Simulation summary

Task: estimate the r2SCAN+U fit to orders result for BaSrCrF6 in Pmmm, No. 47 (transition: Néel).
Answer: θ_CW (fit to energies of magnetic configurations) -135 K, magnon bandwidth W from a fit to the energies of magnetic configurations 16 meV and magnon velocity from energy mapping 10.5 km s⁻¹

Q: What does r2SCAN+rVV10 give for CuZnI3 in C2221?
A: The bulk modulus B is 23 GPa.

Task: estimate the PBE result for MgNb2Co3Sb3 in P3m1, No. 156.
Answer: mean atomic volume 17.9 Å³ per atom

Q: What does HSE06 give for LiThFeH5 in Imm2, No. 44?
A: The computed band gap is 1.00 eV.

Task: estimate the HSE06 result for Tl2HgSb2Te5 in Cm.
Answer: computed smallest direct gap 0.64 eV

Q: What does r2SCAN+rVV10 give for In2TeO6 in P321, No. 150?
A: The mean atomic volume is 12.3 Å³ per atom.

Task: estimate the r2SCAN+rVV10 result for Rb2PbCrBr6 in P-1, No. 2.
Answer: magnetic moment 0.00 Bohr magnetons per atom

Task: estimate the r²SCAN result for Bi2MgHfO6 in R3, No. 146.
Answer: density 8.82 g/cm^3, E_compound − E_competing phases 39 meV atom⁻¹ and cohesive energy (E_coh) 5.30 eV atom⁻¹

Task: estimate the r2SCAN+rVV10 result for Ti2TaMo in F-43m, No. 216 (non-spin-polarized).
Answer: density 9.34 g/cm^3, cohesive energy (E_coh) 6.05 eV atom⁻¹ and electronic DOS g(E_F) 1.81 per eV per atom

Task: estimate the r²SCAN result for LiSrP in Pnma, No. 62.
Answer: computed band gap 1.61 eV

Q: What does r²SCAN give for W2FeB6 in R-3m, No. 166?
A: The magnetic moment is 0.00 Bohr magnetons per atom.

Task: estimate the an optimally tuned hybrid with spin-orbit coupling result for KCuHfS3 in Cmcm, No. 63.
Answer: computed band gap 1.85 eV
As measured, it has an optical gap of 1.7 eV (roughly, at an unstated temperature, by diffuse reflectance, on a powder).